formula & space group & case & method & remark & result & lab value \\
\hline
W3Mo3SnGe & R3 & - & PET-MAD-S 1.6 (machine-learned potential) & - & V/N 15.9 Å^3/atom & - \\
Si2CN4 & No. 41 & -1.2% uniaxial deformation along [100] & HSE & without LO-TO splitting & maximum zone-center phonon frequency (no LO-TO splitting) 2357 cm-1 & - \\
Si3Sb4 & P63/m & - & BEEF-vdW & - & E_f 0.42 eV atom⁻¹ & - \\
Cs2AsF5 & No. 107 & - & DD-PBE0 & - & calculated E_g^dir 8.742 eV & - \\
LaO2 & No. 38 & - & MS0 & - & V/N 15.5 Å^3/atom & - \\
Sr4CdHgAs4 & No. 8 & (001)-plane biaxial strain: +1% & GGA-PBEsol & - & lowest Γ-point phonon frequency excluding acoustic modes (imaginary reported as negative) 49.51 cm-1 & - \\
Al4B2As3Sb3 & No. 156 & - & GGA-PBEsol & - & VRH shear modulus G 29.48 GPa; Young's modulus (Voigt–Reuss–Hill average) 76.87 GPa; elastic stiffness c11 92.04 GPa; elastic stiffness c12 45.81 GPa; elastic stiffness c13 40.83 GPa; elastic stiffness c33 161.8 GPa & - \\
AlB2PAs2 & No. 44 & at p = 5 GPa & r2SCAN50 & - & calculated band gap E_g 3.36 eV & - \\
epsilon-FeSi-type NiSi & - & - & BEEF-vdW & without LO-TO splitting & maximum zone-center phonon frequency (no LO-TO splitting) 372 cm-1 & NiSi (Pnma): highest zone-centre phonon 398 cm⁻¹ (film, Raman scattering at room temperature) \\
P & R-3m & - & HSE06+D3 & without LO-TO splitting & maximum zone-center phonon frequency (no LO-TO splitting) 633 cm-1 & P (orthorhombic A17 black phosphorus, Cmce): highest zone-centre phonon 467 cm⁻¹ (Raman) \\
ZrGe5Ta2C2 & No. 139 & - & r²SCAN & - & calculated band gap E_g 0.00 eV & - \\
Cu2CdSiS2Se2 & No. 42 & at p = 2 GPa & mBEEF & - & V/N 20.4 Å^3/atom & - \\